Calculated properties

crystal; symmetry; system; functional; remark; result; experimental value
YMnNiGe2; F222; -; r2SCAN; doubtful; volume 16.9 Å³ per atom; -
ordered Sn0.6Si0.4; I41/amd; -; r2SCAN; -; "density 4.795 g/cm³; mean distance to the nearest neighbour 2.593 Å; lattice constant a 4.303 Å; lattice constant c 30.85 Å; mean distance from the Sn site to its 4 nearest neighbours 2.721 Å"; -
Sc2Te2Se; Cc; -; DD-RSH-CAM+SOC; -; calculated band gap 1.04 eV; -
Al7P2AsSb4; R3m; -; r2SCAN0; -; calculated smallest direct gap 1.926 eV; -
B-Ta2O5; -; under 6 GPa pressure; HISS; -; calculated smallest direct gap 5.814 eV; Ta2O5 (Amm2) at ambient pressure: band gap 4.0 eV (powder, diffuse reflectance)
CdTl2GeS4; I-42m; -; r2SCAN; -; formation energy -0.59 eV per atom; -
BaAg2PtSi; I4mm; -; PBEsol; without LO-TO splitting; highest zone-center phonon frequency 351 cm⁻¹; -
ordered SrPdSb0.75As0.25; Imm2; -; PET-OMAD-S (machine-learned potential); -; volume 25.7 Å³ per atom; -
Ag2CuPd3O6; P2/m; lattice parameters set to Pd3Ag2AuO6 values; r2SCAN; -; lowest optical phonon at the zone centre (negative if imaginary) 80.43 cm⁻¹; -
Sb4Se3; R-3m; -; MACE-MPA-0+D3(BJ) (machine-learned potential); -; bulk modulus 43 GPa; -
ZrCaK2S4; P2/m; -; HSE06; -; formation energy -1.81 eV per atom; -
Cd5Se3Te2; Imm2; -1.6% biaxial strain in the (010) plane; HSE06; -; "calculated smallest direct gap 1.274 eV; energy relative to the unstrained cell 3.687 meV/atom; mean in-plane stress, positive in tension -1.175 GPa"; CdSe0.6Te0.4 (hexagonal, P63mc): band gap 1.55 eV (film, optical absorption)
SnCdAg2Se2S2; Pm; -; PET-OMAD-S (machine-learned potential); -; "shear modulus (Hill average) 10.79 GPa; Young's modulus (Hill average) 30.28 GPa; highest zone-centre vibration of the computed cell 293.6 cm⁻¹; energy of mixing from Ag2CdSnS4 and Ag2CdSnSe4 in the Pm structure 8.546 meV/atom; Poisson's ratio (Hill average) 0.403; longitudinal speed of sound in a polycrystal 3.491 km/s"; -
Sc2InYTe2; P4mm; (001)-plane biaxial strain: +1.6%; PBEsol; -; calculated band gap 0.00 eV; -
Cd2Sn2AsBiSb2; C2; -; LDA; without LO-TO splitting; highest zone-center phonon frequency 208 cm⁻¹; -
K2FBr; R-3m; -; SevenNet-l3i5 (machine-learned potential); -; volume 27.8 Å³ per atom; -